Crystal & Symmetry & Case & Method & Remark & Calculated minimum direct energy gap [eV] & experiment \\
\hline
Si3N4 & - & film, in (0001) orientation,, approx. thickness 7 Å, Sb instead of the outermost N & HSE06@PBE & - & 2.385 & - \\
trigonal ScAgP2S6 & P-31c, trigonal & - & rev-vdW-DF2 & - & 1.854 & - \\
rock-salt InN & Fm-3m & - & revPBE+D3(BJ) & doubtful: the gap is so narrow that the bands may be crossed or inverted & 0.878 & InN (P63mc): band gap = 0.7 eV (photoluminescence) \\
Al2PAs & R3m & - & HSEsol & - & 2.936 & - \\